Calculated properties

ordered In$_{0.25}$Ga$_{0.5}$Al$_{0.25}$Sb [P$\bar{4}$2m] was studied in CAM-B3LYP, where its volume per atom equals 30 Å³/atom.

Within optB88-vdW, Cu2SnSSe2 [Cmc21] is found to have a volume per atom of 24 Å³/atom.

Within HSE06+D3(BJ), 1T-SiTe$_2$ is found to have a volume per atom of 25 Å³/atom.

Within r²SCAN, RuRh3 [I4/mmm] is found to have a volume per atom of 14 Å³/atom.

Within MS1, ZrInGa2 [#119] is found to have a volume per atom of 19 Å³/atom.

Within r²SCAN, BSi$_2$Sb [I$\bar{4}$2d] is found to have a volume per atom of 18 Å³/atom.

Within PET-OMat-S (machine-learned potential), ordered Hf$_{0.5}$Zr$_{0.5}$Mn$_2$ [F$\bar{4}$3m] (+1% [110] uniaxial strain) is found to have a volume per atom of 14 Å³/atom.

B2 CoAl was studied in MEAM (force field), where its volume per atom equals 12 Å³/atom.

InGaZnO$_4$ [R3m] (-1% [0001] uniaxial strain) was studied in r²SCAN, where its volume per atom equals 12 Å³/atom.

SrCaIr4Ge4 [Cmmm] was studied in PET-OMAD-S (machine-learned potential), where its volume per atom equals 18 Å³/atom.

Ga3Al3P5As [P3m1] was studied in LDA, where its volume per atom equals 20 Å³/atom.

As measured, unstrained SiC (8-layer polytype, P63mc) has a volume of 10.34 Å³/atom (diffraction). Within LDA, 8H-SiC [P63mc] (+1.5% uniaxial strain along [1-100]) is found to have a volume per atom of 10 Å³/atom.

Within PET-OMat-S (machine-learned potential), Ni2AuCu [C2/m] is found to have a volume per atom of 13 Å³/atom.

ordered Pb$_2$ZnSe$_{2.5}$Te$_{0.5}$ [P$\bar{3}$m1] was studied in r²SCAN, where its volume per atom equals 26 Å³/atom.

Within HSE06, Al$_5$N$_4$P [Imm2] is found to have a volume per atom of 12 Å³/atom.

YZrCu$_2$Sn$_2$ [P$\bar{6}$m2] was studied in SOGGA11, where its volume per atom equals 22 Å³/atom.

Within SOGGA, L12 Ni3Co [Pm-3m] (+1.6% biaxial strain in the (001) plane) is found to have a volume per atom of 10 Å³/atom.

Within EAM (force field), Pt$_3$Ag$_5$ [R$\bar{3}$m] is found to have a volume per atom of 16 Å³/atom.

ZrS$_3$ [P2$_1$/m] was studied in LDA, where its volume per atom equals 20 Å³/atom.

RuIn$_2$ [Fddd] was studied in PET-OMAD-S (machine-learned potential), where its volume per atom equals 18 Å³/atom.

Within PBEsol, ordered AlP$_{0.8}$As$_{0.2}$ [I$\bar{4}$] is found to have a volume per atom of 21 Å³/atom.

Within SG4, Pd3In [Pm-3m] is found to have a volume per atom of 16 Å³/atom.

Experimentally, CdCrF6 (R-3) has a volume of 13.42 Å³/atom (diffraction). CdCrF$_6$ [R$\bar{3}$] was studied in HSE06, where its volume per atom equals 15 Å³/atom.

As measured, AgGaSe2 (I-42d) has a volume of 24.42 Å³/atom (diffraction). Within LDA, AgGaSe$_2$ [C2] is found to have a volume per atom of 24 Å³/atom.

Ti$_7$GaN$_2$ [Fm$\bar{3}$m] was studied in SevenNet-0 (machine-learned potential), where its volume per atom equals 14 Å³/atom.

NbRu$_2$In [Fm$\bar{3}$m] was studied in LDA, where its volume per atom equals 15 Å³/atom.

Within PBEsol, Ta<sub>2</sub>Mo<sub>2</sub>GeSi [P4mm] is found to have a volume per atom of 16 Å³/atom.

TiTe$_3$ [Cmcm] was studied in r2SCAN+D3(BJ), where its volume per atom equals 27 Å³/atom.

Within PET-MAD-S 1.6 (machine-learned potential), TiOs2Pb [Fm-3m] is found to have a volume per atom of 16 Å³/atom.

Within r2SCAN+SOC, Cu3Si [Cmmm] is found to have a volume per atom of 12 Å³/atom.

Co2NiZnN [P4/mmm] was studied in PET-OMat-S (machine-learned potential), where its volume per atom equals 11 Å³/atom.

Within OFR2, Ga2AsBi [R3m] is found to have a volume per atom of 27 Å³/atom.